Calculated properties

1. S [P3221, No. 154], +1.2% shear deformation between [1-100] and [11-20]: r2SCAN+D3(BJ) (remark: without LO-TO splitting) highest zone-center phonon 507 cm-1 [lab value: unstrained S (orthorhombic S8, Fddd): highest zone-centre phonon = 470 cm⁻¹ (powder, Raman)]
2. Ba2OsBiO6 [R-3, No. 148], under uniaxial strain of -1.5% in the [1-100] direction: rev-vdW-DF2 (remark: not the ground state) largest spin moment on one atom 1.988 μB
3. YRu2P2 [I4/mmm, No. 139]: LDA (remark: doubtful: it includes the strain energy of another functional's geometry) formation energy -1.10 eV/atom
4. CaIn2PbI5Br [P1, No. 1]: PBEsol transverse speed of sound in a polycrystal 0.938 km/s, elastic Debye temperature 91.23 K
5. CaMn2Ge2 [Fmmm, No. 69]: HSE06 volume 20.3 Å³/atom [lab value: CaMn2Ge2 (I4/mmm): volume = 18.92 Å³/atom (diffraction)]
6. ordered Cd0.25Zn0.75Te [P-4m2, No. 115], (001)-plane biaxial strain: -1.6%: r2SCAN+D3(BJ) mean electronic relative permittivity 7.800, long-wavelength refractive index (mean over directions) 2.793
7. VRhZn [P4/nmm, No. 129], (001)-plane biaxial strain: -2%: r2SCAN strain normal to the (001) plane 2.812 %
8. Ag4SnSb [P4mm, No. 99]: r2SCAN lowest optical phonon at the zone centre (negative if imaginary) 46.92 cm⁻¹
9. chalcopyrite MgSiAs2: HSEsol calculated band gap 1.76 eV [lab value: band gap = 1.83 eV]
10. Cs2Mg2Si2O7 [P-31m, No. 162]: evGW@r2SCAN calculated band gap 7.82 eV
11. Mg3ZnO2S2 [C2, No. 5]: PBEsol lowest optical phonon at the zone centre (negative if imaginary) 119.0 cm⁻¹, mean electronic relative permittivity 4.431, long-wavelength refractive index (mean over directions) 2.105
12. NaNO3 [R32, No. 155]: HSE06 calculated band gap 4.98 eV
13. ZrRuTe [F-43m]: LDA (remark: doubtful) static dielectric constant 26.7
14. Li2CdSnTe2Se2 [Fmm2, No. 42]: LDA volume 27.6 Å³/atom
15. antifluorite K2S: r2SCAN calculated band gap 2.75 eV
16. WTe3Se8 [R-3m, No. 166]: rVV10 density of states within about 0.4 eV of the Fermi level 0.402 states/eV per atom, shear modulus (Hill average) 13.03 GPa, Young's modulus (Hill average) 34.38 GPa, elastic constant C11 78.20 GPa, elastic constant C12 29.30 GPa, elastic constant C13 14.65 GPa
17. K4CuP2S8 [P-1, No. 2]: HSE06 magnetic moment 0.07 μB/atom
18. AgAlTe2 [I-42d]: revM06 calculated smallest direct gap 3.584 eV [lab value: band gap = 2.27 eV]
19. LaZnInGa2 [Imm2], on the lattice of LaAuInGa2: BLYP density of states within about 0.2 eV of the Fermi level 0.408 states/eV per atom
20. La2CoRh2Ni [C2/m], -0.8% uniaxial strain along [010]: PBEsol lowest optical phonon at the zone centre (negative if imaginary) 86.02 cm⁻¹
21. SiO2 [Ibam, No. 72], biaxially strained by -3.6% in the (010) plane, cell otherwise fixed: r2SCAN mean distance to the nearest neighbour 1.601 Å, shortest distance from Si to its first shell of neighbours 1.596 Å, longest distance from Si to its first shell of neighbours 1.625 Å
22. SrLaAgCu [F-43m]: PBEsol volume 25.5 Å³/atom
23. Sr3Ca3Ga4As8 [C2]: PBEsol+D3 electron effective mass 0.31 m_e
24. PbBi2ZrO6 [R3, No. 146]: HSE06 (remark: without LO-TO splitting) highest zone-center phonon 619 cm-1
25. Eu4AgAs [Cmmm]: rVV10 (remark: doubtful) density of states within about 0.2 eV of the Fermi level 1.463 states/eV per atom
26. Ca4Zn3HgAs4 [P1, No. 1]: PBEsol bulk modulus 55 GPa
27. Ba2Cu3AgO4 [C2/m, No. 12]: r2SCAN lowest optical phonon at the zone centre (negative if imaginary) 26.90 cm⁻¹
28. ZrV3B4 [Pmm2, No. 25]: r2SCAN density 5.878 g/cm³, mean distance to the nearest neighbour 2.039 Å, lattice constant a 3.026 Å, lattice constant b 3.131 Å, lattice constant c 8.568 Å, mean distance from the V site to its first shell of neighbours 2.271 Å
29. SrCr2F6 [P-31m]: PBEsol+SOC calculated band gap 0.00 eV
30. Sr6ZrSe8 [Fm-3m]: PBEsol (remark: without LO-TO splitting) highest zone-center phonon 189 cm-1
31. SrCuBiTe3 [P21/m]: PBEsol electron effective mass 0.20 m_e
32. Cd2Mg2SSe3 [Amm2, No. 38]: HSE06 density 4.217 g/cm³, mean distance to the nearest neighbour 2.545 Å, lattice constant a 4.230 Å, lattice constant b 8.481 Å, lattice constant c 11.91 Å, mean distance from the Mg site to its 4 nearest neighbours 2.551 Å